r2SCAN+rVV10 predicts that Er(OH)Se [Pnma] has a formation energy per atom of -2.23 eV atom⁻¹. PBEsol gives Ta<sub>3</sub>Mn<sub>3</sub>C (tantalum manganese carbide) [Fd-3m, cubic] a formation energy per atom of -0.37 eV atom⁻¹. r²SCAN predicts that Mg<sub>2</sub>Ta<sub>2</sub>O<sub>5</sub> (magnesium tantalum oxide) [C2/m, monoclinic] has a formation energy per atom of -2.69 eV atom⁻¹. r²SCAN gives CaNi3Se4 [P2/m] a formation energy per atom of -0.79 eV atom⁻¹. r2SCAN+U gives Y<sub>3</sub>TiO<sub>6</sub> (yttrium titanium oxide) [Cmc2<sub>1</sub>, orthorhombic] a formation energy per atom of -3.71 eV atom⁻¹. r²SCAN predicts that GdGaO<sub>2</sub> (gadolinium gallium oxide) [Pmc2<sub>1</sub>, orthorhombic] has a formation energy per atom of -2.68 eV atom⁻¹. r²SCAN gives Nb<sub>3</sub>Ag<sub>5</sub> intermetallic [C2/m, monoclinic] a formation energy per atom of 0.02 eV atom⁻¹. r²SCAN gives Mn<sub>2</sub>O(AsO<sub>4</sub>) [C2/c, monoclinic] a formation energy per atom of -1.75 eV atom⁻¹. r2SCAN+rVV10 gives BaSn2As2 [P63/mmc] a formation energy per atom of -0.65 eV atom⁻¹. r2SCAN+rVV10 predicts that PdGaF<sub>7</sub> (palladium gallium fluoride) [C2, monoclinic] has a formation energy per atom of -2.07 eV atom⁻¹. r2SCAN+U predicts that NiRe2O8 [P-3m1] has a formation energy per atom of -1.78 eV atom⁻¹. r²SCAN gives GeSi<sub>2</sub>N<sub>4</sub> [I-42d, tetragonal] a formation energy per atom of -0.83 eV atom⁻¹. r2SCAN+rVV10 predicts that Al5BiP4 [Pm] has a formation energy per atom of -0.53 eV atom⁻¹. r²SCAN gives LaMgNiN<sub>3</sub> (lanthanum magnesium nickel nitride) [P4mm, tetragonal] a formation energy per atom of -0.67 eV atom⁻¹. r2SCAN+rVV10 predicts that La<sub>2</sub>Yb<sub>2</sub>Te<sub>5</sub> (lanthanum ytterbium telluride) [P2<sub>1</sub>/m, monoclinic] has a formation energy per atom of -1.83 eV atom⁻¹. r2SCAN+rVV10 gives CrHfTe (chromium hafnium telluride) [P4/nmm, tetragonal] a formation energy per atom of -0.11 eV atom⁻¹. r²SCAN gives PtGa intermetallic [P2<sub>1</sub>3, cubic] a formation energy per atom of -0.68 eV atom⁻¹. As measured, it has a formation enthalpy of -114.6 kJ/mol (298 K, direct synthesis calorimetry). r2SCAN+rVV10 predicts that half-Heusler LiMgBi [F-43m] has a formation energy per atom of -0.35 eV atom⁻¹. r²SCAN gives Mg3HfO5 [P21/c] a formation energy per atom of -3.21 eV atom⁻¹. r²SCAN predicts that Sr<sub>5</sub>PtC<sub>2</sub>S<sub>2</sub> [Cm, monoclinic] has a formation energy per atom of -1.22 eV atom⁻¹. r²SCAN gives TaFe3Ru4 [P-6m2] a formation energy per atom of 0.06 eV atom⁻¹. HSE06+D3 predicts that NdTiTe<sub>3</sub> (neodymium titanium telluride) [Cmcm, orthorhombic] has a formation energy per atom of -1.33 eV atom⁻¹. r²SCAN predicts that GeNbO4 [P1] (no spin) has a formation energy per atom of -2.32 eV atom⁻¹. r2SCAN+U predicts that tetragonal Li₂FeMoO₄ [I4̄m2, #119] has a formation energy per atom of -1.99 eV atom⁻¹. r2SCAN+rVV10 predicts that MgZn<sub>2</sub>Be<sub>2</sub>Te<sub>5</sub> (magnesium zinc beryllium telluride) [P222<sub>1</sub>, orthorhombic] has a formation energy per atom of -0.58 eV atom⁻¹. r2SCAN+U gives Mg<sub>6</sub>Ni<sub>3</sub>Fe<sub>2</sub>O<sub>12</sub> (magnesium nickel iron oxide) [C2/m, monoclinic] a formation energy per atom of -2.26 eV atom⁻¹. r2SCAN+rVV10 predicts that cotunnite HfO2 [Pnma] has a formation energy per atom of -3.77 eV atom⁻¹. Measurements on HfO2 (phase not stated) find a formation enthalpy of -271 kcal/mol (298 K). r²SCAN predicts that BaTaAg intermetallic [Pmmn, orthorhombic] has a formation energy per atom of -0.12 eV atom⁻¹. r2SCAN+rVV10 predicts that In<sub>2</sub>S<sub>3</sub> (indium(III) sulfide) [P-3m1, trigonal] has a formation energy per atom of -0.77 eV atom⁻¹. Experiment gives In2S3 (I41/amd) a formation enthalpy of -355.6 kJ/mol, or -0.7371 eV/atom (298 K). r²SCAN predicts that Ti<sub>2</sub>Nb<sub>3</sub>C (titanium niobium carbide) [P2<sub>1</sub>/m, monoclinic] (NM calculation) has a formation energy per atom of -0.35 eV atom⁻¹. r²SCAN gives Sr<sub>2</sub>MnOS<sub>3</sub> [P1, triclinic] a formation energy per atom of -2.02 eV atom⁻¹. r2SCAN+rVV10 predicts that FeIn<sub>2</sub>SiSe<sub>6</sub> [C2, monoclinic] has a formation energy per atom of -0.54 eV atom⁻¹.